First-principles data

HSEsol+SOC gives IrSi (P4/nmm, no. 129) a lowest optical phonon at the zone centre (negative if imaginary) of 92.50 cm⁻¹. Measurements on unstrained PtS (P42/mmc) find a volume of 18.36 Å³/atom (diffraction). optB86b-vdW predicts that tetragonal PtS (biaxially strained by -1.6% in the (110) plane) has a volume of 18.6 Å³/atom. PBEsol gives layered perovskite K2SrTa2O7 (remark: without LO-TO splitting) a top optical phonon of 794 cm-1. PBEsol gives V3Mn6Zn2Cd (Cmmm) (remark: doubtful) an energy of formation of 0.00 eV/atom. PBEsol+D3 predicts that Mg2Si3GeO10 (P-1, no. 2) has a hole mass (harmonic mean over directions) of 2.801 m_e. PET-MAD-S 1.6 (machine-learned potential) gives AgGaSiSe4 (I-4) a volume of 24.8 Å³/atom. PBEsol+D3(BJ) gives Mg5SeS2Te2 (Imm2) a hole mass (harmonic mean over directions) of 0.515 m_e and an energy of mixing from Mg5Se3Te2 and Mg5S3Te2 in the Imm2 structure of 1.752 meV/atom. PET-MAD-S 1.6+D3(BJ) (machine-learned potential) predicts that MgLaCuP2 (P3m1) (-2.4% biaxial strain in the (11-20) plane, other dimensions held) has an energy relative to the unstrained cell of 14.16 meV/atom and a mean in-plane stress, positive in tension of -4.953 GPa. HSE06 gives Zr3Mn3Co3SiGe2 (Imm2, no. 44) a theoretical band gap of 1.29 eV. SCAN+rVV10 gives LiMgHgSb (F-43m) an energy of formation of -0.43 eV/atom. MACE-MPA-0 (machine-learned potential) gives Pd6Ge2Si (P-62m) a shear modulus (Hill average) of 50.41 GPa, a Young's modulus (Hill average) of 136.9 GPa, an elastic constant C11 of 231.6 GPa, an elastic constant C12 of 130.2 GPa, an elastic constant C13 of 140.1 GPa and an elastic constant C33 of 172.5 GPa. AM05 gives TiNbMoAl (P4mm, no. 99) a density of states within about 0.2 eV of the Fermi level of 0.487 states/eV per atom and a mean Fermi velocity of 3.004 10⁵ m/s. vdW-DF3-opt1 predicts that Rb2CdF4 (I4/mmm) (remark: doubtful: it includes the strain energy of another functional's geometry) has an energy of formation of -2.63 eV/atom. r2SCAN gives In5NP3As (Imm2, no. 44) (-2% strain applied along the [100] axis) a volume of 23.7 Å³/atom. PBEsol predicts that MgSnPSb (I2_12_12_1, no. 24) has a volume of 29.1 Å³/atom. PBEsol gives AgAlSiO4 (I-4, no. 82) a bulk modulus of 87 GPa.